crystal & symmetry & system & functional & remark & result & observed \\
\hline
As2 Rh2 Y1 & No. 129 & - & r²SCAN+SOC & doubtful: it includes the strain energy of another functional's geometry & formation energy -0.97 eV per atom & - \\
Al1 Au1 Se2 & No. 122 & - & PET-OMAD-S (machine-learned potential) & - & volume 23.9 Å³ per atom & - \\
ordered Cd0.6Hg0.4S0.2Te0.8 & No. 1 & Al_Cd defect (next to 4 Te), 1/9 substitution & DFT-PBEsol & doubtful & substitution energy 0.40 eV & - \\
Hf3C2 & C2/m & - & DFT-HSE06 & - & computed band gap 0.00 eV & - \\
As1 In7 P1 Sb5 & No. 1 & Se_Sb defect (site 4 of 5), 1/10 substitution & SevenNet-0 (machine-learned potential) & - & substitution energy -0.79 eV & - \\
Ce1 Co2 Ge2 & No. 139 & (100) surface, 4.0 Å slab & DFT-r2SCAN & - & ionization energy 4.24 eV & - \\
Lu1 S4 Te2 Y3 & No. 5 & - & B3LYP & doubtful: it includes the strain energy of another functional's geometry & energy of mixing from Lu2S2Te and Y2S2Te in the Immm structure 0.536 meV/atom & - \\
Ta2W2S3Se5 & Cm & - & mTASK & - & density of states within about 0.4 eV of the Fermi level 0.294 states/eV per atom & - \\
Fe1 V2 & No. 164 & - & DFT-HSE06 & - & computed band gap 0.00 eV & - \\
Ca1 Ge1 Pd2 Si1 & No. 107 & (100) surface, 4.2 Å slab & DFT-r2SCAN & - & mean distance to the nearest neighbour 2.505 Å; distance between the film's outermost nuclei 2.970 Å; shortest distance between two atoms 2.360 Å & - \\
Pt11In5 & P2/m & neutral Pt vacancy (site 3 of 7), 32-atom cell & SOGGA11 & - & density of states within about 0.4 eV of the Fermi level 0.418 states/eV per atom & - \\
Au1 Cu4 Er1 & No. 216 & - & PBEsol+D3(BJ)+U+SOC & doubtful: the cells may be in different spin or electronic states, so their differences needn't come from the stated change & density of states within about 0.4 eV of the Fermi level 0.504 states/eV per atom; largest spin moment on one atom 2.878 μB; largest orbital moment on one atom, in size 4.794 μB & - \\
Mn2 Si2 Y1 & No. 139 & - & DFT-PBEsol & - & density of states within about 0.4 eV of the Fermi level 0.613 states/eV per atom; spin polarisation near the Fermi level -6.02 %; largest spin moment on one atom 1.766 μB & ordered moment = 2.4 μB (for Mn, 80 K, neutron powder diffraction) \\
C1 Si1 V2 & No. 194 & Si_V (q = 0) defect, pure-element reservoirs, 32-atom supercell & DFT-PBEsol & - & formation energy 3.30 eV & - \\
As2 Fr2 Ge1 & No. 15 & V_As (q = 0) defect, calculated in a cell of 30 atoms & DFT-PBEsol & - & computed widest gap near the Fermi level 0.315 eV; computed gap between filled and empty levels 0.072 eV & - \\
Sr2Pt3AuSi4 & P-4m2 & neutral Au vacancy, 40-atom cell, from the pure elements & DFT-r2SCAN & - & formation energy 1.05 eV & - \\